Computed values

Task: estimate the SevenNet-l3i5 (machine-learned potential) result for ZrNb2Mn (space group P4/mmm, #123) (+1.5% strain applied along the [110] axis).
Answer: atomic volume 18 Å³ per atom

Q: What does DFT (PBEsol) give for SrTiNiAs2 (space group F222, #22)?
A: The ΔHf is -0.8 eV per atom.

Q: What does PET-OMat-S (machine-learned potential) give for Mg3Hg4Se2Te5 (space group R3m, #160)?
A: The ΔHf is -0.5 eV per atom.

Q: What does PET-OMat-S (machine-learned potential) give for CuScSnSe4 (space group Imma, #74)?
A: The ΔHf is -0.8 eV per atom.

Q: What does DFT-LDA give for MnPSiO (space group Pmc21, #26)?
A: The average DOS within approximately ±0.2 eV of the Fermi level is 0.360 states/eV per atom, the spin polarisation near the Fermi level is -37.98 % and the largest atomic spin magnetic moment is 3.369 μ_B.

Task: estimate the r2SCAN meta-GGA result for ordered GaAs0.375Sb0.625 (space group P3m1, #156).
Answer: ΔHf -0.3 eV per atom

Q: What does HSE06 hybrid DFT give for NaMg2AlSeS3 (space group Cm)?
A: The theoretical Eg^dir is 4.215 eV.

Task: estimate the PBEsol+DMFT result for HfMo2Se2Te4 (space group P3m1).
Answer: maximum dynamically screened moment of a d shell in the paramagnetic state 0.057 μ_B, largest unscreened (instantaneous) d-shell local moment 1.813 μ_B and effective mass enhancement 1.036

Task: estimate the HSE06 hybrid DFT result for CaCo2P2 (space group I4/mmm).
Answer: average DOS within approximately ±0.2 eV of the Fermi level 0.285 states/eV per atom, spin polarisation near the Fermi level 11.30 % and largest atomic spin magnetic moment 0.882 μ_B
Experiment gives CaCo2P2 (I4/mmm) an ordered moment of 0.32 μB (for Co, by neutron diffraction, on a powder).

Q: What does r2SCAN+rVV10 give for W4Ni3 (space group P6/mmm, #191)?
A: The ΔHf is 0.1 eV per atom.

Task: estimate the MS1 result for Mg2Cu (space group P-3m1).
Answer: average DOS within approximately ±0.2 eV of the Fermi level 0.358 states/eV per atom

Task: estimate the HSE06 hybrid DFT result for Y2Co5Sb2 (space group P4/mmm, #123).
Answer: magnetic moment 0.8 Bohr magnetons per atom

Task: estimate the SG4 result for Ir5Ni (space group Pm, #6) (at a pressure of 4 GPa).
Answer: atomic volume 13 Å³ per atom

Task: estimate the SevenNet-0 (machine-learned potential) result for Hf2Se3 (space group C2/m, #12).
Answer: atomic volume 23 Å³ per atom

Q: What does DFT (PBEsol) give for Cs2NaVClF5 (space group I4mm, #107) (NM calculation)?
A: The atomic volume is 19 Å³ per atom.

Q: What does r2SCAN meta-GGA give for Sc2InTe (space group R3m)?
A: The average DOS within approximately ±0.2 eV of the Fermi level is 0.738 states/eV per atom and the average Fermi velocity is 2.748 10⁵ m/s.

Q: What does PET-OMat-S (machine-learned potential) give for PbCd2ZnSe4 (space group Pm, #6) (Pm ordering, 46% unlike pairs)?
A: The atomic volume is 30 Å³ per atom.

Task: estimate the DFT (PBEsol) result for Cs3BiBr6 (space group Fm-3m, #225).
Answer: ΔHf -1.5 eV per atom

Task: estimate the DFT-LDA result for Na4HgP2 (space group R-3m, #166) (-1.5% strain applied along the [0001] axis).
Answer: conduction-band effective mass 0.21 m0

Task: estimate the optB86b-vdW+U+SOC result for TiZrBi (space group P4/nmm, #129).
Answer: average DOS within approximately ±0.2 eV of the Fermi level 1.352 states/eV per atom

Task: estimate the HISS result for Fe2As2O7 (space group P21/c).
Answer: magnetic moment 0.7 Bohr magnetons per atom

Q: What does optB88-vdW give for Sn3Te4 (space group C2/m, #12) (at a pressure of 4.5 GPa)?
A: The average DOS within approximately ±0.2 eV of the Fermi level is 0.322 states/eV per atom.

Q: What does DFT (PBEsol) give for MgScAl6 (space group P4/mmm, #123)?
A: The atomic volume is 17 Å³ per atom.

Task: estimate the G0W0+BSE result for C8H10N2O6 (space group P1, #1) (at a pressure of 4.5 GPa).
Answer: lowest direct exciton binding energy 1.492 eV, energy of the lowest optically active exciton 4.377 eV and n_BSE(589 nm) 1.712